Computed values

formula & symmetry & system & method & remark & result & experiment \\
\hline
HfVSe2Te2 & P3m1 & at 1.5 GPa & PBEsol+DMFT & - & largest long-lived d-shell local moment in the paramagnetic state 1.383 μ_B; largest unscreened (instantaneous) d-shell local moment 2.214 μ_B; quasiparticle mass renormalization 2.396 & - \\
rhombohedral AgI$_{6}$In$_{2}$Y & R3, No. 146 & - & SevenNet-l3i5 (machine-learned potential) & - & E$_{form}$ -0.9 eV atom⁻¹ & - \\
Nb4Ru5Ag & C2/m & - & HSE06 & doubtful: it includes the strain energy of another functional's geometry & E$_{form}$ -0.2 eV atom⁻¹ & - \\
Na2GeMoN4 & I-4 & - & HSE06 & - & theoretical E$_{g}$ 2.9 eV & - \\
tetragonal GeLa$_{2}$Lu$_{2}$OSi & I4mm, No. 107 & - & r2SCAN & - & theoretical E$_{g}$ 0.0 eV & - \\
tetragonal MoZr$_{7}$ & P4/mmm, No. 123 & - & r²SCAN+SOC & - & density of states N(E) averaged over approximately E$_{F}$ ± 0.2 eV 1.483 states/eV per atom & - \\
monoclinic Al$_{2}$InO$_{6}$Y & Cm, No. 8 & - & r²SCAN+D3(BJ) & - & mean electronic dielectric constant ε$_{∞}$ 3.698; direction-averaged n(0) 1.923 & - \\
cubic Pt$_{2}$Ta & Fd$\bar{3}$m, No. 227 & in the unit cell of TaCo$_{2}$ & MACE-MPA-0 (machine-learned potential) & - & VRH shear modulus G 274.2 GPa; Young's modulus E in the Hill approximation 741.2 GPa; C11 1088 GPa; C12 702.3 GPa; C44 347.4 GPa; Poisson's ratio (Hill) 0.351 & - \\
orthorhombic Al$_{2}$HfO$_{6}$Pb & Amm2, No. 38 & - & r2SCAN & doubtful & direction-averaged hole mass m$_{h}$ (harmonic mean) 1.216 m_e & - \\
Mn4PtPd2Ni3 & P4mm & - & MACE-MPA-0 (machine-learned potential) & - & lowest zone-centre optic mode frequency (negative when imaginary) 61.86 cm-1 & - \\
triclinic AgAsNP & P1, No. 1 & - & PBEsol & - & E$_{form}$ 0.1 eV atom⁻¹ & - \\
monoclinic C$_{2}$H$_{4}$N$_{2}$O$_{2}$ & P2$_{1}$/c, No. 14 & - & r²SCAN+D3(BJ) & - & a 3.421 angstrom; cell length b 6.165 angstrom; cell parameter along the c axis 8.822 angstrom; density 1.686 g cm⁻³; mean nearest-neighbour distance 1.100 angstrom; lattice parameter β (conventional cell) 111.2 deg & a = 3.493, b = 6.195, c = 8.952 Å (single crystal, 100 K, single-crystal X-ray diffraction, on the paper's own axes) \\